Computed values

TaSe2 in R-3m, no. 166 by optB88-vdW (remark: without LO-TO splitting) => top zone-centre optical mode 256 cm^-1
Ga3In2As4Sb in Imm2, no. 44 by DFT (PBEsol) (remark: without LO-TO splitting) => top zone-centre optical mode 250 cm^-1
RhPd3Zn4 in P4/mmm, no. 123 by HSE06 hybrid DFT (remark: without LO-TO splitting) => top zone-centre optical mode 229 cm^-1
PdAu2Zn in I-4m2, no. 119 by BEEF-vdW (remark: without LO-TO splitting) => top zone-centre optical mode 152 cm^-1
MgHg3S2Se2 in R3m, no. 160, on the lattice of MgCd3S2Se2 by r2SCAN meta-GGA (remark: without LO-TO splitting) => top zone-centre optical mode 307 cm^-1
AuSnSb in F-43m by HSE06 hybrid DFT (remark: without LO-TO splitting) => top zone-centre optical mode 91 cm^-1
CoAl in P213 by EAM (force field) (remark: without LO-TO splitting) => top zone-centre optical mode 332 cm^-1
γ-Ni2SiO4, -1.6% biaxial strain in the (110) plane by Hartree-Fock (remark: without LO-TO splitting) => top zone-centre optical mode 928 cm^-1 [measured: unstrained Ni2SiO4 (Fd-3m): highest zone-centre phonon 848 cm⁻¹ (Raman)]
Al6As5Sb in C222, no. 21 by DFT (PBEsol) (remark: without LO-TO splitting) => top zone-centre optical mode 375 cm^-1
CdZnGe2Bi4 in I-4, no. 82, -4.5% biaxial strain in the (001) plane, other dimensions held by DFT (PBEsol) (remark: without LO-TO splitting) => top zone-centre optical mode 210 cm^-1
Hf3Cu in P4/mmm, no. 123, on the lattice of Hf3Pd by r2SCAN meta-GGA (remark: without LO-TO splitting) => top zone-centre optical mode 150 cm^-1
BaPdCuGa in R3m by HSE06 hybrid DFT (remark: without LO-TO splitting) => top zone-centre optical mode 190 cm^-1
LaTaN2Te in P4mm, no. 99 by DFT (PBEsol) (remark: without LO-TO splitting) => top zone-centre optical mode 556 cm^-1
CaBi2O6 in P-31m, no. 162 by PET-OMat-S (machine-learned potential) (remark: without LO-TO splitting) => top zone-centre optical mode 550 cm^-1
ordered Sr0.5Ca0.5Br in R-3m, no. 166, +3% uniaxial strain along [1-100] by PET-OMat-S (machine-learned potential) (remark: without LO-TO splitting) => top zone-centre optical mode 148 cm^-1
SrAuIn2Ge in I4mm, no. 107, +1% uniaxial strain along [110] by DFT (PBEsol) (remark: without LO-TO splitting) => top zone-centre optical mode 205 cm^-1